{"compound": "monoclinic Ho2Co3Ge5", "space_group": "C2/c, #15", "method": "PBE", "formation energy per atom [eV/atom]": -0.58}
{"compound": "rhombohedral Cd4SeTe3", "space_group": "R3m, #160", "method": "Stillinger-Weber (force field)", "total energy with respect to the Cm structure [meV atom⁻¹]": 2.88}
{"compound": "tetragonal TiMoN", "space_group": "I4_1md, #109", "method": "PBE", "DOS within ~0.2 eV of EF [states/eV per atom]": 0.872}
{"compound": "orthorhombic BaCoOSe", "space_group": "Cmcm, #63", "system": "(001)-plane biaxial strain: +2.4%", "method": "PET-OMat-S (machine-learned potential)", "strain-induced change in total energy [meV atom⁻¹]": 8.361, "⟨σ∥⟩ (tension positive) [GPa]": 2.400}
{"compound": "trigonal Mg2CuPAs", "space_group": "P3m1, #156", "method": "PET-OMAD-S (machine-learned potential)", "arithmetic mean of the Voigt and Reuss shear moduli [GPa]": 22.64, "isotropic Young's modulus in the Voigt–Reuss–Hill (VRH) scheme [GPa]": 60.93, "C11 [GPa]": 102.3, "C12 [GPa]": 56.44, "C13 [GPa]": 45.45, "C33 [GPa]": 94.67}
{"compound": "trigonal GaBiO4", "space_group": "P3_121, #152", "system": "(0001)-plane biaxial strain: +1.5%", "method": "PBE", "out-of-plane strain normal to (0001) [%]": -0.695}
{"compound": "InBi", "space_group": "Immm", "method": "r2SCAN", "DOS within ~0.2 eV of EF [states/eV per atom]": 0.401, "avg. Fermi velocity vF [10⁵ m/s]": 12.45}
{"compound": "cubic Fe13Sn3", "space_group": "Pm-3m, #221", "system": "at 5 GPa", "method": "PBEsol", "DOS within ~0.4 eV of EF [states/eV per atom]": 0.899, "spin polarization near EF [%]": -21.41, "maximum atom-resolved spin moment [μ_B]": 2.577}
{"compound": "monoclinic In2GaAlS6", "space_group": "Cm, #8", "method": "HSE06@PBE", "theoretical E_gap [eV]": 1.90}
{"compound": "Sc2In2GaN5", "space_group": "R3m", "method": "PET-OMat-S+D3(BJ) (machine-learned potential)", "formation energy per atom [eV/atom]": -0.80}
{"compound": "HfZrTi2Si8", "space_group": "Amm2", "system": "+2% biaxial strain in the (001) plane, other dimensions held", "method": "PET-OMat-S (machine-learned potential)", "strain-induced change in total energy [meV atom⁻¹]": 12.38, "⟨σ∥⟩ (tension positive) [GPa]": 6.131}
{"compound": "layered perovskite KLaTiO4", "system": "(001)-plane biaxial strain: -2%", "method": "CHGNet 0.3.0 (machine-learned potential)", "volume per atom [Å^3/atom]": 14.4, "experiment": "unstrained KLaTiO4 (P4/nmm): volume = 14.20 Å³/atom (298 K, diffraction)"}
{"compound": "rhombohedral MgZrN2", "space_group": "R-3m, #166", "method": "PBE", "volume per atom [Å^3/atom]": 11.6}
{"compound": "SrCo2O3", "space_group": "Cmmm", "system": "spins alternating (001) planes", "method": "PBE", "theoretical density [g/cm3]": 5.204, "nearest-neighbor distance averaged over all atoms [Å]": 2.001}
{"compound": "HfSi5N8", "space_group": "Pm", "method": "GFN1-xTB (tight binding)", "remark": "doubtful", "average electron effective mass [m_e]": 5.68}
{"compound": "tetragonal CsBaClBr2", "space_group": "P4/mmm, #123", "method": "PBE", "C33 [GPa]": 40.96, "C44 [GPa]": 2.92}
{"compound": "Cs2RbF3", "space_group": "I4/mmm", "system": "+1.2% biaxial strain in the (110) plane", "method": "MACE-MPA-0 (machine-learned potential)", "strain-induced change in total energy [meV atom⁻¹]": 1.058, "⟨σ∥⟩ (tension positive) [GPa]": 0.513}
{"compound": "hexagonal MoSbBr", "space_group": "P-6m2, #187", "method": "PBE", "theoretical E_gap [eV]": 0.00}
{"compound": "rhombohedral Ta7Co6", "space_group": "R-3m, #166", "method": "RPBE", "volume per atom [Å^3/atom]": 14.7}
{"compound": "orthorhombic Er2Fe2CoSn5", "space_group": "Ibam, #72", "method": "PBE", "volume per atom [Å^3/atom]": 20.4}
{"compound": "orthorhombic Sr2OCl2", "space_group": "Cmmm, #65", "method": "revPBE", "remark": "doubtful", "orientationally averaged effective hole mass (harmonic average) [m_e]": 2.232}
{"compound": "Rb2PbO3", "space_group": "Cmcm", "method": "r2SCAN", "volume per atom [Å^3/atom]": 20.4, "experiment": "Rb2PbO3 (Cmc21): volume = 20.34 Å³/atom (diffraction)"}
{"compound": "monoclinic PtPdTe2Se2", "space_group": "Pm, #6", "method": "PBE", "a-axis lattice constant [Å]": 5.086, "cell length b [Å]": 3.956, "unit cell dimension c [Å]": 6.864, "theoretical density [g/cm3]": 8.593, "nearest-neighbor distance averaged over all atoms [Å]": 2.616, "conventional unit cell angle β [deg]": 90.39}
{"compound": "cubic strontium titanate", "space_group": "Pm-3m, #221", "system": "with the lattice vectors of BaTiO3", "method": "PBE", "arithmetic mean of the Voigt and Reuss shear moduli [GPa]": 89.80, "isotropic Young's modulus in the Voigt–Reuss–Hill (VRH) scheme [GPa]": 217.8, "C11 [GPa]": 231.3, "C12 [GPa]": 73.93, "C44 [GPa]": 98.06, "experiment": "unstrained SrTiO3 (Pm-3m): shear modulus = 116.8 GPa, Young's modulus = 285 GPa, C44 = 123.6 GPa (single crystal, 293 K, ultrasonic); unstrained SrTiO3 (cubic, Pm-3m): C11 = 315.6 GPa (single crystal, 298 K), C12 = 102.5 GPa (single crystal)"}
{"compound": "monoclinic Ga2AlN3", "space_group": "Cm, #8", "method": "PBE", "theoretical min. direct gap [eV]": 2.313, "experiment": "Ga2AlN3 (alloy, P63mc): band gap = 4.09 eV (film, photoluminescence peak)"}
{"compound": "tetragonal Lu2AsN2", "space_group": "I4/mmm, #139", "system": "at 2 GPa", "method": "r²SCAN+rVV10", "remark": "doubtful", "DOS within ~0.2 eV of EF [states/eV per atom]": 0.384}
{"compound": "beta-quartz silica", "system": "+3% (11-20) biaxial strain, out-of-plane dimension fixed", "method": "LDA", "nearest-neighbor distance averaged over all atoms [Å]": 1.627, "minimum first-shell distance around Si [Å]": 1.623, "maximum distance from Si to its first-shell neighbors [Å]": 1.630}
{"compound": "rhombohedral Co3AuSb8", "space_group": "R-3, #148", "method": "PBE", "formation energy per atom [eV/atom]": -0.11}
{"compound": "cubic zirconium silicate", "space_group": "F-43m, #216", "system": "(110)-plane biaxial strain: -1%", "method": "SevenNet-0 (machine-learned potential)", "volume per atom [Å^3/atom]": 23.8, "experiment": "unstrained ZrSiO4 (I41/amd): volume = 10.88 Å³/atom (diffraction)"}
{"compound": "w-boron nitride", "method": "PBEsol", "volume per atom [Å^3/atom]": 5.9, "experiment": "BN (F-43m): volume = 5.91 Å³/atom (diffraction)"}
{"compound": "ScIn4AlN6", "space_group": "Cm", "method": "PET-MAD-S 1.6 (machine-learned potential)", "remark": "without LO-TO splitting", "ω_max(Γ) [cm⁻¹]": 668}
{"compound": "MgZnSe2", "space_group": "R3m", "system": "-0.75% biaxial strain in the (0001) plane", "method": "LDA", "a-axis lattice constant [Å]": 4.011, "unit cell dimension c [Å]": 20.06, "theoretical density [g/cm3]": 4.415, "nearest-neighbor distance averaged over all atoms [Å]": 2.442, "minimum first-shell distance around Mg [Å]": 2.499, "maximum distance from Mg to its first-shell neighbors [Å]": 2.552}